Calculated properties

Formula, Space group, System, Theory, Remark, ω_max(Γ) [cm-1], observed
Ruddlesden-Popper Fe2Sr3O6, -, sheared by +3% between the [001] and [110] axes, PET-OMat-S (machine-learned potential), not the ground state; without LO-TO splitting, 626, -
LaAlIn2O6, R-3, -, DFT-LDA, without LO-TO splitting, 611, -
Ba4Pd4Te3Se, Imm2, +1% biaxial strain in the (010) plane, DFT (PBEsol), without LO-TO splitting, 163, -
Ni2Co5Mn, "I4/mmm, No. 139", -, MACE-MPA-0 (machine-learned potential), without LO-TO splitting, 257, -
RbAsTe2, "R3m, No. 160", -, DFT (PBEsol), without LO-TO splitting, 182, -
IrBa2O4, "I4/mmm, No. 139", -1.5% [110] uniaxial strain, HSE06 hybrid DFT, without LO-TO splitting, 610, -
Mn2FeGe, F-43m, -, DFT (PBEsol), doubtful; without LO-TO splitting, 298, -
Cd2RhMg3, "P4/mmm, No. 123", -, r2SCAN meta-GGA, without LO-TO splitting, 338, -
Ga3MgSr, "I-4m2, No. 119", with the lattice vectors of SrMgAl3, HSE12, without LO-TO splitting, 229, -
rock-salt ScSe, Fm-3m, -0.75% biaxial strain in the (110) plane, HSE06 hybrid DFT, without LO-TO splitting, 259, -
Al2CuAsS2, "I-4m2, No. 119", -, DFT-LDA, without LO-TO splitting, 458, -
Sr2AuAs, Fm-3m, on the lattice of Ba2AuAs, DFT-LDA, without LO-TO splitting, 108, -
Sn2CaSe3, "Immm, No. 71", sheared by +1.5% between the [001] and [010] axes, r2SCAN meta-GGA, doubtful: the cell may not be fully relaxed; without LO-TO splitting, 186, -
Al2Ga2AsSb3, "P3m1, No. 156", -, DFT (PBEsol), without LO-TO splitting, 328, -
Zn5HgS4Te2, "Cm, No. 8", -, HSE06 hybrid DFT, without LO-TO splitting, 312, -
Al3NP2, "Imm2, No. 44", -, PET-OMAD-S (machine-learned potential), without LO-TO splitting, 649, -
SnPd2Ca, "R-3m, No. 166", +4.5% [1-100] uniaxial strain, DFT (PBEsol), without LO-TO splitting, 234, -
ordered Hg0.4Zn0.6S, "R3m, No. 160", "under uniaxial strain of +2% in the [11-20] direction, other dimensions fixed", DFT (PBEsol), without LO-TO splitting, 326, -
dicopper tin trisulfide, "Imm2, No. 44", -, HSE06 hybrid DFT, without LO-TO splitting, 372, -
NbCa2N3, "C2/c, No. 15", -, HSEsol, without LO-TO splitting, 789, -
InLuFr2I6, "Fm-3m, No. 225", -, DFT (PBEsol), without LO-TO splitting, 128, -
ordered Ba0.25Ca0.75Ge2, "R32, No. 155", -4.5% [0001] uniaxial strain, r2SCAN meta-GGA, without LO-TO splitting, 253, -
Au2InAsS4, "P1, No. 1", -, r2SCAN meta-GGA, without LO-TO splitting, 367, -
Fe7Mn, "Fm-3m, No. 225", with the lattice vectors of MnNi7, DFT (PBEsol), doubtful; without LO-TO splitting, 255, -
LaTi2GaC, P4/mmm, -, HSE06 hybrid DFT, "doubtful: the cells may be in different spin or electronic states, so their differences needn't come from the stated change; without LO-TO splitting", 471, -
Ni3IrY2, "R-3m, No. 166", -, PET-OMat-S (machine-learned potential), without LO-TO splitting, 255, -
Cd2La2CuAgP4, Cm, on the lattice of Mg2La2CuAgP4, DFT (PBEsol), without LO-TO splitting, 319, -
TiAl3-type Ga3Nb, -, -, DFT (PBEsol), without LO-TO splitting, 250, -
AlIn2Sc3N6, "P-3m1, No. 164", -, r2SCAN meta-GGA, without LO-TO splitting, 689, -
GaY, "Cmcm, No. 63", -, MACE-MPA-0 (machine-learned potential), without LO-TO splitting, 172, -
GaPd, "Pnma, No. 62", -, PET-MAD-S 1.6 (machine-learned potential), without LO-TO splitting, 222, -
rock salt gallium telluride, -, sheared by +4.5% between the [001] and [110] axes, PET-MAD-S 1.6 (machine-learned potential), without LO-TO splitting, 78, unstrained GaTe (C2/m): highest zone-centre phonon = 284 cm⁻¹ (Raman scattering)